HSE06 gives MgZn3STe3 in Amm2 (+2% uniaxial strain along [100], other dimensions held) a calculated E$_{g}$ (direct) of 1.404 eV, a direction-averaged hole mass m$_{h}$ (harmonic mean) of 0.370 m_0, a strain energy of 2.652 meV per atom and an applied uniaxial stress (σ > 0 for tension) of 1.486 GPa.
r2SCAN predicts that TaYO$_{4}$ in P-4m2 has a calculated E$_{g}$ (direct) of 3.270 eV. In the lab, TaYO4 (C2/c) shows a band gap of 5.0 eV (transmittance).
r2SCAN predicts that C$_{7}$H$_{11}$NO$_{5}$ in P-1 has a calculated E$_{g}$ (direct) of 3.008 eV.
r2SCAN predicts that Pb$_{2}$Se$_{3}$ in C2/c (remark: doubtful: it relaxed to a cell whose proportions differ from the given one's by over 8%) has a calculated E$_{g}$ (direct) of 0.769 eV.